Simulation summary

| Compound | Space group | System | Functional | Remark | Result | experiment |
|---|---|---|---|---|---|---|
| InB3N2P2 | #25 | - | r2SCAN+rVV10 | - | average volume per atom 14 Å³/atom | - |
| LaGa2 | #191 | - | HSE06 | without LO-TO splitting | top zone-centre optical mode 249 cm⁻¹ | - |
| RbVBr6 | #216 | constrained to the CsVBr6 lattice | evGW@r2SCAN | - | calculated energy band gap 3.6 eV | - |
| Mn2NiPd | #129 | - | r2SCAN | not the ground state; doubtful: it relaxed to a cell whose proportions differ from the given one's by over 8% | average volume per atom 14 Å³/atom | - |
| CaIn2Bi | #123 | - | PBEsol | - | average volume per atom 27 Å³/atom | - |
| NaN3 | #166 | - | PBEsol | - | effective mass of electrons 1.48 m₀ | - |
| Pd5Ag2As | #139 | -2.25% isotropic strain within the (110) plane | MACE-MPA-0 (machine-learned potential) | doubtful: it relaxed to a cell whose proportions differ from the given one's by over 8% | average volume per atom 16 Å³/atom | - |
| LuOF | #166 | - | r2SCAN | - | average volume per atom 12 Å³/atom | - |
| Ba2CaSe3 | P-3m1 | - | r2SCAN0 | - | calculated direct gap Eg,dir 4.159 eV | - |
| V2CTe | #194 | - | HSE06 | - | lowest optical-branch frequency at the BZ center (negative for an imaginary mode) 65.82 cm⁻¹ | - |
| Sr7Bi3O2 | #139 | - | r2SCAN | - | average volume per atom 30 Å³/atom | - |
| C32H34N2O2S2 | #2 | at 1.5 gigapascals | SCC-DFTB+LJ (tight binding) | doubtful | effective mass of electrons 7.35 m₀ | - |
| In2PbC | P63/mmc | - | HSE06 | without LO-TO splitting | top zone-centre optical mode 359 cm⁻¹ | - |
| Y3Sc3AsTe5 | #8 | - | r2SCAN+rVV10 | - | average volume per atom 27 Å³/atom | - |
| V4W | R-3m | at 4.5 GPa | PBEsol | - | D(E) averaged from about 0.2 eV below to about 0.2 eV above EF 1.356 states/eV per atom | - |
| Zr2Mn3Ga | #166 | at 5 gigapascals | PBEsol | - | average volume per atom 14 Å³/atom | - |
| NiAgCu2 | #10 | +2% isotropic strain within the (100) plane | HSE06 | - | calculated energy band gap 0.0 eV | - |
| InGeSb | #8 | - | optB86b-vdW | - | D(E) averaged from about 0.2 eV below to about 0.2 eV above EF 0.401 states/eV per atom | - |
| BeZn3S3Se | P3m1 | - | PET-OMAD-S (machine-learned potential) | - | average volume per atom 19 Å³/atom | - |
| AuAlTiSe4 | #82 | - | TASK | - | harmonic mean of the directional hole effective masses 1.460 m₀; median energy of optical transitions 3.748 eV | - |
| Hf2Ti2Hg2AlGa | Pmm2 | - | MS-B86bl | - | D(E) averaged from about 0.4 eV below to about 0.4 eV above EF 0.812 states/eV per atom | - |
| UReB3 | #194 | +3.6% biaxial (0001) strain at constant perpendicular cell length | HSE06 | - | calculated energy band gap 0.0 eV | - |
| CuCo5 | #65 | - | r2SCAN | - | D(E) averaged from about 0.2 eV below to about 0.2 eV above EF 0.702 states/eV per atom; spin polarization around the Fermi energy -62.76 %; maximum local spin moment 1.898 μB | - |
| NiPd4In | #65 | at 3 gigapascals | HSE06 | - | calculated energy band gap 0.0 eV | - |
| PbS | Pm-3m | at 1.5 GPa | r2SCAN | - | average volume per atom 23 Å³/atom | PbS (Fm-3m) at ambient pressure: volume = 26.06 Å³/atom (250 K, diffraction) |
| Pb2Sb2Te3S2 | Cm | - | HSE06 | - | calculated energy band gap 0.4 eV | - |
| C12H12O4 | #12 | at 1.5 gigapascals | HSE06+D3(BJ) | - | average volume per atom 8 Å³/atom | C12H12O4 (C2/m) at ambient pressure: volume = 9.20 Å³/atom (293 K, diffraction) |
| VPt7 | #225 | at 8 gigapascals | r2SCAN | - | average volume per atom 15 Å³/atom | - |
| Zn3PbTe4 | #221 | - | PBEsol | - | bulk modulus 57 GPa | - |
| Cl | #64 | - | rev-vdW-DF2 | - | density 2.303 g/cc; avg. NN distance rNN 2.039 Å; a-axis lattice constant 6.325 Å; b lattice parameter 4.019 Å; unit-cell parameter c 8.044 Å; mean first-shell distance at the Cl site 2.039 Å | density = 2030 kg/m³ (orthorhombic), a = 6.223, b = 4.456, c = 8.178 Å (100 K, diffraction, on the paper's own axes) |
| CsK2TlCl4 | P2/m | +1.5% biaxial strain in the (010) plane | TASK | - | calculated energy band gap 6.2 eV | - |
| GaAlPAs | #25 | - | GW (G0W0 from r2SCAN) | - | calculated energy band gap 2.0 eV | - |